We ran PET-MAD-S 1.6 (machine-learned potential) on beta-BeO (ε_[110] = +2%, uniaxial) and found that its volume per atom is 7.2 Å3/atom. Experimentally, unstrained BeO (P42/mnm) has a volume of 6.97 Å³/atom (diffraction).
We ran r²SCAN on the barium titanium niobium oxide Ba2TiNbO6 (Fm-3m, cubic) (at a pressure of 6 GPa) and found that its calculated bandgap is 0.00 eV.
When the platinum nickel oxide PtNi3O6 (R3, rhombohedral) ((0001)-plane biaxial strain: +1%) is calculated with MACE-MPA-0 (machine-learned potential) (remark: without LO-TO splitting), the highest phonon wavenumber at q = 0 (without LO–TO splitting) is 553 cm-1.
When Zr3TaC2N2 (R-3m, rhombohedral) is calculated with LDA (remark: doubtful: it includes the strain energy of another functional's geometry), the enthalpy of formation is -1.52 eV atom⁻¹.
When TiNb2Sn (P42/mmc) is calculated with HSEsol, the volume per atom is 17.8 Å3/atom.
When the barium strontium ruthenium oxide Ba2SrRuO6 (I4/m, tetragonal) ((001)-plane biaxial strain: -1.5%) is calculated with GGA-PBEsol (remark: not the ground state), the calculated bandgap is 0.00 eV.
When PdPt2Te3Se3 (R3, rhombohedral) is calculated with HSE06 (remark: doubtful: it includes the strain energy of another functional's geometry), the enthalpy of formation is -0.43 eV atom⁻¹.
We ran r²SCAN+D3(BJ) on the platinum telluride PtTe (R-3m, rhombohedral) (ε_[1-100] = +1.2%, uniaxial) and found that its electronic DOS in a window of about ±0.2 eV centered on the Fermi energy is 0.443 states/eV per atom, its average electron speed at the Fermi level is 8.288 10⁵ m/s, its energy relative to the unstrained structure is 0.869 meV atom⁻¹ and its σ_uniaxial (tensile > 0) is 1.000 GPa.
When the platinum germanide PtGe (P4/nmm, tetragonal) is calculated with HSE06, the electronic DOS in a window of about ±0.2 eV centered on the Fermi energy is 0.115 states/eV per atom.
We ran r²SCAN on CsRbBi2S4 (C2) (+1.2% shear strain between [100] and [010]) (remark: without LO-TO splitting) and found that its highest phonon wavenumber at q = 0 (without LO–TO splitting) is 305 cm-1.
When MoSTe (F-43m, cubic) is calculated with HSE12, the electronic DOS in a window of about ±0.4 eV centered on the Fermi energy is 0.440 states/eV per atom.
When Ca2SF2 (P-3m1, trigonal) is calculated with HSE06+BSE, the n at 589 nm including e–h interaction is 2.006.
We ran r²SCAN on the yttrium niobium sulfide YNbS4 (I41/a, tetragonal) (remark: without LO-TO splitting) and found that its highest phonon wavenumber at q = 0 (without LO–TO splitting) is 419 cm-1.
We ran AM05 on intermetallic TiNbGa2 (P4/mmm, tetragonal) and found that its enthalpy of formation is -0.45 eV atom⁻¹.
We ran r²SCAN on Cu2As (Fm-3m) (remark: without LO-TO splitting) and found that its highest phonon wavenumber at q = 0 (without LO–TO splitting) is 203 cm-1.
We ran mBEEF on SiO2 (Cc, monoclinic) ((010)-plane biaxial strain: -0.8%) and found that its energy relative to the unstrained structure is 0.873 meV atom⁻¹ and its mean in-plane stress (negative in compression) is -0.673 GPa.
When the calcium mercury zinc sulfide CaHgZnS3 (P3m1, trigonal) is calculated with GLLB-SC, the effective mass of electrons is 0.18 m_e.
When Ge4SnC3 (P3m1, trigonal) is calculated with GGA-PBEsol, the electronic DOS in a window of about ±0.2 eV centered on the Fermi energy is 0.239 states/eV per atom.
We ran HSE06 on the cadmium magnesium oxide CdMgO2 (P4/mmm, tetragonal) and found that its calculated bandgap is 1.90 eV.
We ran r²SCAN on La3Bi6SbAs2 (C2/m, monoclinic) and found that its electronic DOS in a window of about ±0.4 eV centered on the Fermi energy is 0.545 states/eV per atom, its highest zone-center phonon frequency of the computed cell is 132.1 cm-1 and its enthalpy of mixing ΔH_mix from the P4/mmm end members LaBi2Sb and LaBi2As is 0.620 meV atom⁻¹.
We ran r²SCAN on intermetallic TiAg (Pmma, orthorhombic) ((010)-plane biaxial strain: -2.4%) and found that its lowest zone-center optical phonon frequency (negative if imaginary) is 94.03 cm-1.
When the hafnium zirconium nitride HfZrN2 (P63/mmc, hexagonal) is calculated with optPBE-vdW, the enthalpy of formation is -1.93 eV atom⁻¹.
When the cadmium vanadium oxide Cd2V2O7 (C2/m, monoclinic) is calculated with M08-SO, the calculated bandgap is 7.22 eV.
We ran GGA-PBEsol on CoSnF6 (R-3) (remark: without LO-TO splitting) and found that its highest phonon wavenumber at q = 0 (without LO–TO splitting) is 548 cm-1.
When Na2PbOTe (P4/mmm) is calculated with GGA-PBEsol, the calculated bandgap is 0.00 eV.
When the magnesium mercury iodide MgHgI2 (P63/mmc, hexagonal) is calculated with r²SCAN, the volume per atom is 42.9 Å3/atom.
We ran optB86b-vdW on intermetallic La5YAu4Hg2 (I4mm, tetragonal) (remark: doubtful: it includes the strain energy of another functional's geometry) and found that its enthalpy of formation is -0.72 eV atom⁻¹.
When the sodium nickel selenide Na2Ni3Se4 (Fmmm, orthorhombic) is calculated with HSE06, the calculated bandgap is 1.14 eV.
When Cu2InGaSe3S (P1, triclinic) is calculated with SevenNet-0 (machine-learned potential), the B_0 is 55 GPa.
We ran r²SCAN0 on MgZn2O3 (Pmm2) and found that its calculated bandgap is 4.09 eV. When MgZn2O3 (alloy, P63mc) is measured, the band gap is 3.99 eV (film, optical transmission).
We ran GGA-PBEsol on MgBe3S2Te2 (R3m, rhombohedral) and found that its hole effective mass (harmonic mean over directions) is 0.394 m_e, its polycrystalline shear modulus in the Voigt-Reuss-Hill approximation is 26.82 GPa, its Hill Young's modulus E_H is 70.22 GPa, its elastic stiffness coefficient c11 is 105.4 GPa and its elastic stiffness coefficient c12 is 35.93 GPa.
We ran MACE-MPA-0 (machine-learned potential) on BaCuZn2Ga (Imm2) (remark: without LO-TO splitting) and found that its highest phonon wavenumber at q = 0 (without LO–TO splitting) is 172 cm-1.